DFT results

* ordered AlP0.2Sb0.8 (space group R3m), at a pressure of 3 GPa: r²SCAN lattice parameter along the a axis 4.208 angstrom, c-axis length 51.65 angstrom, density ρ 4.106 g/cc, average distance from each atom to its closest neighbor 2.542 angstrom, shortest Sb nearest-neighbour distance 2.603 angstrom, maximum distance from Sb to its first-shell neighbors 2.632 angstrom
* ordered Sc2Hf0.5Ti0.5Ir3 (space group C2/m), +1% (100) biaxial strain: r²SCAN lattice parameter along the a axis 8.749 angstrom, length of lattice vector b 6.881 angstrom, c-axis length 7.008 angstrom, density ρ 12.95 g/cc, average distance from each atom to its closest neighbor 2.753 angstrom, shortest Sc nearest-neighbour distance 2.755 angstrom
* delafossite PtCoO2, -1.2% (0001) biaxial strain: r²SCAN lattice parameter along the a axis 2.789 angstrom, c-axis length 17.88 angstrom, density ρ 11.83 g/cc, average distance from each atom to its closest neighbor 1.914 angstrom, shortest Co nearest-neighbour distance 1.885 angstrom, maximum distance from Co to its first-shell neighbors 1.885 angstrom [experiment: unstrained PtCoO2 (delafossite, R-3m): a = 2.82, c = 17.8 Å]
* zirconium tin oxide (ZrSnO4) (space group C2/c): r²SCAN lattice parameter along the a axis 6.844 angstrom, length of lattice vector b 10.61 angstrom, c-axis length 5.061 angstrom, density ρ 6.611 g/cc, average distance from each atom to its closest neighbor 2.029 angstrom, interaxial angle β in the conventional cell 131.5 deg
* r-BN (space group R3m), at 3 GPa: r²SCAN+rVV10 lattice parameter along the a axis 2.496 angstrom, c-axis length 9.171 angstrom, density ρ 2.499 g/cc, average distance from each atom to its closest neighbor 1.441 angstrom, shortest N nearest-neighbour distance 1.441 angstrom, maximum distance from N to its first-shell neighbors 1.441 angstrom [experiment: BN (r-BN, R3m) at ambient pressure: a = 2.504, c = 10.01 Å; BN (rhombohedral, R3m) at ambient pressure: density = 2.25 g/cm³]
* Y3Ru2In (space group P4/mmm), -2% biaxial strain in the (110) plane: r²SCAN lattice parameter along the a axis 3.463 angstrom, c-axis length 10.74 angstrom, density ρ 7.532 g/cc, average distance from each atom to its closest neighbor 2.931 angstrom, shortest Y nearest-neighbour distance 2.862 angstrom, maximum distance from Y to its first-shell neighbors 3.463 angstrom
* indium titanium fluoride (In2TiF6) (space group C2/m): PBEsol lattice parameter along the a axis 6.669 angstrom, length of lattice vector b 7.508 angstrom, density ρ 4.156 g/cc, average distance from each atom to its closest neighbor 2.014 angstrom, interaxial angle β in the conventional cell 112.2 deg, shortest Ti nearest-neighbour distance 1.865 angstrom
* In7P2As3Sb2 (space group R3m): r²SCAN lattice parameter along the a axis 4.369 angstrom, c-axis length 75.08 angstrom, density ρ 5.355 g/cc, average distance from each atom to its closest neighbor 2.636 angstrom, shortest P nearest-neighbour distance 2.566 angstrom, maximum distance from P to its first-shell neighbors 2.634 angstrom
* intermetallic Mo2Ru3Ni (space group P-6m2): PBEsol lattice parameter along the a axis 2.721 angstrom, c-axis length 12.74 angstrom, density ρ 11.26 g/cc, average distance from each atom to its closest neighbor 2.616 angstrom, shortest Ru nearest-neighbour distance 2.565 angstrom, maximum distance from Ru to its first-shell neighbors 2.721 angstrom
* lanthanum gold germanide (LaAu2Ge2) (space group I4/mmm): PBEsol lattice parameter along the a axis 4.412 angstrom, c-axis length 10.47 angstrom, density ρ 11.05 g/cc, average distance from each atom to its closest neighbor 2.697 angstrom [experiment: a = 4.422, c = 10.45 Å (ThCr2Si2-type tetragonal, 300 K, powder XRD)]
* As2 Au1 Ge1 (space group C2/m), at a pressure of 20 GPa: r²SCAN lattice parameter along the a axis 10.86 angstrom, length of lattice vector b 3.515 angstrom, c-axis length 3.771 angstrom, density ρ 10.33 g/cc, average distance from each atom to its closest neighbor 2.479 angstrom, shortest Ge nearest-neighbour distance 2.578 angstrom
* intermetallic HfTaPt10 (space group C2/m), -2% (001) biaxial strain: r²SCAN lattice parameter along the a axis 7.738 angstrom, length of lattice vector b 7.880 angstrom, c-axis length 6.387 angstrom, density ρ 20.67 g/cc, average distance from each atom to its closest neighbor 2.737 angstrom, shortest Pt nearest-neighbour distance 2.716 angstrom
* intermetallic Pd2CuIn (space group P4/mmm): r²SCAN lattice parameter along the a axis 4.063 angstrom, c-axis length 3.711 angstrom, density ρ 10.61 g/cc, average distance from each atom to its closest neighbor 2.751 angstrom
* omega-Nb (space group P6/mmm): r²SCAN lattice parameter along the a axis 4.892 angstrom, c-axis length 2.661 angstrom, density ρ 8.394 g/cc, average distance from each atom to its closest neighbor 2.661 angstrom, average distance between Nb and its 11 nearest neighbours 2.984 angstrom [experiment: Nb (bc cubic, Im-3m): density = 8.57 g/cm³ (293 K)]
* ordered Ga0.4Al0.6As0.8Sb0.2 (space group R3m): r²SCAN lattice parameter along the a axis 4.082 angstrom, c-axis length 50.09 angstrom, density ρ 4.424 g/cc, average distance from each atom to its closest neighbor 2.474 angstrom
* SrSiO3 (space group R-3): r²SCAN lattice parameter along the a axis 4.996 angstrom, c-axis length 16.16 angstrom, density ρ 4.670 g/cc, average distance from each atom to its closest neighbor 1.913 angstrom [experiment: SrSiO3 (hexagonal SrSiO3): density = 3.65 g/cm³ (single crystal)]